the Zr-Cu compound Zr₂Cu₃ [P4/nmm] was studied in HSE12s, where its calculated E_gap equals 0.00 eV.
Within HSE06, the niobium selenide Nb₂Se₅ [Fdd2] is found to have a calculated E_gap of 0.00 eV.
the thallium sodium indium fluoride Tl₂NaInF₆ [I4/m] was studied in HSE06, where its calculated E_gap equals 5.52 eV.
Measurements on unstrained AgAlS2 (I-42d) find a band gap of 3.13 eV (single crystal, room-temperature gap). silver aluminium sulfide [P3m1] (+3.38% shear strain between [0001] and [11-20]) was studied in HSE06, where its calculated E_gap equals 2.85 eV.